DFT results

Q: What does DFT (r2SCAN) give for Al₂SnSe in I4̄2d (+3% equibiaxial strain in (110)) (remark: without LO-TO splitting)?
A: The ω_max(Γ) is 336 1/cm.

Task: estimate the DFT (PBEsol) result for LaPtNiZn in R3m (remark: doubtful: differences from other cells or methods may come from unequal k-meshes, smearings or other settings).
Answer: min. optical phonon freq. at Γ (imag. as negative) 79.52 1/cm

Q: What does DFT (r2SCAN) give for LiCuGa₂Se₂S₂ in C2 (+1.2% equibiaxial strain in (010))?
A: The volume per atom is 20.9 Å³/atom.

Task: estimate the DFT (LDA) result for LaTaO₄ in P2/c.
Answer: volume per atom 13.2 Å³/atom
In the lab, LaTaO4 (Cmc21) shows a volume of 13.72 Å³/atom (diffraction).

Q: What does r2SCAN+D3(BJ) give for VSnS₂Se₂ in P3̄m1 (+1% equibiaxial strain in (0001)) (remark: without LO-TO splitting)?
A: The ω_max(Γ) is 366 1/cm.

Task: estimate the HSE06+D3(BJ) result for SnPt₂S₂Te₃Se in Cm (remark: doubtful: it relaxed to a cell whose proportions differ from the given one's by over 8%).
Answer: computed energy band gap 0.00 eV

Task: estimate the MACE-MPA-0 (machine-learned potential) result for TiNi₂Si in Fm3̄m.
Answer: min. optical phonon freq. at Γ (imag. as negative) 139.1 1/cm

Task: estimate the HSE06+D3(BJ) result for ScSb₃SeTe₅ in R3m (remark: doubtful: it includes the strain energy of another functional's geometry).
Answer: ΔH_f -0.48 eV/atom

Q: What does HSEsol give for hexagonal Mg₃BN₃ (+0.8% equibiaxial strain in (101̄0))?
A: The computed energy band gap is 2.46 eV.

Q: What does DFT (LDA) give for SrRh₃Sn₂ in P6mm (lattice fixed to that of CaRh₃Sn₂)?
A: The near-Fermi-level density of states (DOS, window half-width ≈ 0.2 eV) is 0.531 states/eV per atom.

Q: What does PET-OMat-S+D3(BJ) (machine-learned potential) give for BeAlSiPN₂ in Cc?
A: The ΔH_f is -0.90 eV/atom.

Task: estimate the DFT (r2SCAN) result for CuGaZn in P4/nmm.
Answer: theoretical density 7.080 g/cm³, nearest-neighbor distance averaged over all atoms 2.470 Å, a-axis length 4.013 Å, unit cell dimension c 5.787 Å and mean distance between the zinc site and the 4 closest atoms 2.484 Å